First-principles data

Compound & Symmetry & Case & Method & Remark & Result & observed \\
\hline
orthorhombic SiP & Cmc21 & - & rev-vdW-DF2 & - & calculated direct band gap 1.277 eV & band gap 1.71 eV \\
Br1 N1 Sn2 & Pmn2$_{1}$, orthorhombic & - & revPBE+D3(BJ) & - & effective mass of electrons 0.25 m_e & - \\
zinc blende GaP & F$\bar{4}$3m, cubic & (110) surface plane, 3.9 Å film & HSE06@PBE & - & calculated bandgap 2.56 eV & GaP (F-43m): band gap 2.24 eV (p-type) \\
hexagonal close-packed Lu & - & (0001) surface plane, 5.5 Å film & DFT-r2SCAN & - & density of electronic states g(E) within roughly 0.2 eV on either side of the Fermi level 2.444 states/eV per atom & - \\
Ga3 Se1 Te2 & - & Bi atom occupying a Se lattice site (site 1 of 2) in a sheet, 16.7% Bi & PBE0@PBE & doubtful & total magnetic moment per cell 1 Bohr magnetons & - \\
Fe3 Ni8 Pt1 & Pmmm, orthorhombic & - & DFT-PBEsol & - & lattice parameter along the a axis 3.544 Å; b lattice parameter 3.546 Å; lattice parameter c 10.56 Å & - \\
Sc4InGaAl2O12 & R3 & - & DFT-PBE & - & energy relative to the composition-weighted average of Sc$_{2}$InAlO$_{6}$ and Sc$_{2}$GaAlO$_{6}$ in their R3 forms -6.832 meV atom⁻¹ & - \\
Pb3ZrTi2O9 & Pm & neutral Pb vacancy (8-fold site), 30-atom cell, from the pure elements & DFT-PBEsol & - & defect formation energy 3.67 eV & - \\
Ge1 La1 Ni2 Si1 & I4mm, tetragonal & - & DFT-PBEsol & - & density of electronic states g(E) within roughly 0.2 eV on either side of the Fermi level 0.781 states/eV per atom & - \\
Ga1 In1 O3 & R$\bar{3}$, rhombohedral & (0001) surface plane, 9.5 Å film & WC & - & CBM depth below vacuum 4.64 eV & - \\
ordered Sn$_{0.25}$Si$_{0.75}$C & P$\bar{4}$3m, cubic & neutral Sn self-interstitial, 32-atom cell & DFT-PBE & doubtful: the moment doesn't fit the electron count, so bands are partly filled on this k-mesh & total magnetic moment per cell 0.507 Bohr magnetons; largest local spin magnetic moment μ$_{spin}$ 0.049 Bohr magnetons & - \\
Fe1 S1 Te1 Zr6 & P$\bar{6}$, hexagonal & - & DFT-PBEsol & - & density of electronic states g(E) within roughly 0.4 eV on either side of the Fermi level 0.847 states/eV per atom; energy relative to the composition-weighted average of Zr$_{6}$FeTe$_{2}$ and Zr$_{6}$FeS$_{2}$ in their P$\bar{6}$2m forms -0.160 meV atom⁻¹ & - \\
PtAl & - & (110) film, about 13 Å thick & DFT-PBEsol & - & lattice parameter along the a axis 3.057 Å; b lattice parameter 4.324 Å; mean distance to the closest neighbouring atom 2.604 Å; height difference Δz between the highest and lowest atoms 10.96 Å & - \\
Al2 As5 Ga2 In1 & Cm, monoclinic & (010) surface plane, 8.2 Å film & PET-MAD-S 1.6+D3(BJ) (machine-learned potential) & - & surface energy σ 0.85 J/m² & - \\
In3GaSe2S2 & P3m1 & - & PBE+D3(BJ) & - & atomic volume 26.5 Å³/atom & - \\
Pt1 S1 Te1 & P3m1, trigonal & two-dimensional structure, 4 layers & DFT-PBE & - & density of electronic states g(E) within roughly 0.2 eV on either side of the Fermi level 0.271 states/eV per atom & - \\